Task: estimate the SevenNet-0 (machine-learned potential) result for ZrTaGe2Si2 (C2).
Answer: lowest optical phonon at the zone centre (negative if imaginary) 83.01 cm⁻¹

Q: What does GW (G0W0@PBE) give for PtZrGe (F4̄3m, No. 216) (pressurized to 2 GPa)?
A: The computed band gap is 1.69 eV.

Task: estimate the PET-OMAD-S (machine-learned potential) result for TaZrCN (R3m).
Answer: energy of formation -1.27 eV per atom

Task: estimate the DFT (PBEsol) result for Al₂InPAs₂ (I4̄m2, No. 119) (remark: without LO-TO splitting).
Answer: top optical phonon 397 cm⁻¹

Q: What does PET-OMat-S (machine-learned potential) give for SnTiCu (P6₃mc, No. 186)?
A: The volume is 17.1 Å³ per atom.

Task: estimate the PBE+D3(BJ) result for GeBi2I2 (R-3m) (remark: doubtful).
Answer: density of states within about 0.2 eV of the Fermi level 0.035 states/eV per atom

Q: What does revPBE give for bcc vanadium?
A: The density of states within about 0.2 eV of the Fermi level is 1.787 states/eV per atom and the mean Fermi velocity is 3.909 10⁵ m/s.

Task: estimate the r2SCAN meta-GGA result for InAlS3 (R-3).
Answer: density 4.024 g/cm³, mean distance to the nearest neighbour 2.429 Å, lattice constant a 6.296 Å, lattice constant c 17.16 Å and mean distance from the S site to its 3 nearest neighbours 2.460 Å

Task: estimate the vdW-DF-C09 result for WTaS₂Se₂ (P3m1, No. 156) ((0001) plane strained biaxially by -0.75%) (remark: doubtful: the average over energy may be far from the value at the Fermi level itself, and can even change the other way).
Answer: density of states within about 0.2 eV of the Fermi level 0.438 states/eV per atom

Task: estimate the r2SCAN meta-GGA result for Al₆Zr₃Hf₃C₁₀ (P3m1, No. 156) ((112̄0) plane strained biaxially by +3%).
Answer: volume 12.6 Å³ per atom

Q: What does r2SCAN meta-GGA give for MoW₃O₁₂ (I4mm, No. 107) (pressurized to 3 GPa) (remark: doubtful)?
A: The mean electron mass is 0.26 electron masses.

Q: What does PET-OMat-S (machine-learned potential) give for YInAlGaO6 (R3) (+1% biaxial strain in the (0001) plane)?
A: The volume is 11.2 Å³ per atom.

Experiment gives MnCO3 (calcite, R-3c) an ordered moment of 5 μB (for Mn).
Task: estimate the PBE+U result for rhodochrosite (MnCO3) (R-3c) (spins alternating (0001) planes).
Answer: largest spin moment on one atom 4.646 μB

Q: What does DFT (PBEsol) give for In3AlP2Bi2 (R3m)?
A: The elastic constant C33 is 86.53 GPa, the elastic constant C44 is 15.50 GPa, the Poisson's ratio (Hill average) is 0.340, the longitudinal speed of sound in a polycrystal is 3.497 km/s, the transverse speed of sound in a polycrystal is 1.722 km/s and the elastic Debye temperature is 185.0 K.

Q: What does PET-OMat-S (machine-learned potential) give for NiPdPtFe (Cmmm, No. 65) ((001) plane strained biaxially by -0.75%)?
A: The energy relative to the unstrained cell is 1.508 meV/atom and the mean in-plane stress, positive in tension is -2.348 GPa.

Q: What does DFT (PBE) give for Ni₁₀ErSi₂ (P4/nmm, No. 129)?
A: The energy of formation is -0.45 eV per atom.

Q: What does MACE-MPA-0 (machine-learned potential) give for InAl3N4 (P3m1) (-1.5% biaxial strain in the (0001) plane)?
A: The volume is 11.6 Å³ per atom.

Experimentally, unstrained Y2GeO5 (C2/c) has a volume of 14.09 Å³/atom (300 K, diffraction).
Q: What does PET-OMAD-S (machine-learned potential) give for Y2GeO5 (C2/c) (-0.8% biaxial strain in the (001) plane)?
A: The volume is 13.8 Å³ per atom.

Task: estimate the DFT (PBEsol) result for SnTaSr₂O₆ (P4/mmm, No. 123).
Answer: volume 13.7 Å³ per atom

Task: estimate the SevenNet-0 (machine-learned potential) result for NiMo₂TiSi₄ (Pm, No. 6) (ε_[100] = -3%, uniaxial) (remark: doubtful: it relaxed to a cell whose proportions differ from the given one's by over 8%).
Answer: volume 13.7 Å³ per atom

Q: What does DFT (PBEsol) give for SrTiO₃ (strontium titanate) (P4mm, No. 99) (+1.6% biaxial strain parallel to (001), zero out-of-plane strain)?
A: The energy relative to the unstrained cell is 8.000 meV/atom and the mean in-plane stress, positive in tension is 6.514 GPa.

Task: estimate the MACE-MPA-0 (machine-learned potential) result for Al3O4 (Imma) (remark: doubtful: it relaxed to a cell whose proportions differ from the given one's by over 8%).
Answer: shear modulus (Hill average) 51.05 GPa, Young's modulus (Hill average) 138.8 GPa, Poisson's ratio (Hill average) 0.360, longitudinal speed of sound in a polycrystal 8.085 km/s, transverse speed of sound in a polycrystal 3.783 km/s and elastic Debye temperature 595.8 K

Q: What does SCAN give for Nb3WO8 (P2/m) (-2% biaxial strain in the (001) plane)?
A: The density of states within about 0.4 eV of the Fermi level is 0.383 states/eV per atom.

Task: estimate the r2SCAN meta-GGA result for Cs₂ZnBr₄ (cesium tetrabromozincate) (Pnma, No. 62) (+1.5% strain along the [010] axis, no transverse cell relaxation).
Answer: computed smallest direct gap 4.570 eV

Q: What does DFT (PBE) give for HfTiO4 (P4/nbm) (started as P4/nbm)?
A: The volume is 10.5 Å³ per atom.

Task: estimate the WC result for NbHfCN (P3m1, No. 156).
Answer: density of states within about 0.2 eV of the Fermi level 0.673 states/eV per atom and mean Fermi velocity 2.947 10⁵ m/s

Task: estimate the WC result for Cs2AgInCl6 double perovskite (Fm-3m) (at 0.5 GPa).
Answer: computed smallest direct gap 0.846 eV

Q: What does DFT (PBEsol) give for InSe (indium monoselenide) (I4/mcm, No. 140)?
A: The volume is 26.2 Å³ per atom.

Q: What does DFT-LDA give for ZnCd₃Se₄ (Pm, No. 6)?
A: The transverse speed of sound in a polycrystal is 1.803 km/s and the elastic Debye temperature is 203.9 K.

Q: What does GFN1-xTB (tight binding) give for Sn₇Si (P3m1, No. 156) ((101̄0) plane strained biaxially by +0.75%)?
A: The energy relative to the unstrained cell is 0.927 meV/atom and the mean in-plane stress, positive in tension is 0.642 GPa.

Q: What does DFT-LDA give for NbS2Cl2 (C2/m) (-0.8% uniaxial strain along [100]) (remark: doubtful)?
A: The hole mass (harmonic mean over directions) is 1.928 m_e.

Task: estimate the MACE-MPA-0 (machine-learned potential) result for NbNaSeS (P6̄m2, No. 187) (ε_[0001] = -2.25%, uniaxial).
Answer: energy relative to the unstrained cell 3.280 meV/atom and uniaxial stress, positive in tension -2.428 GPa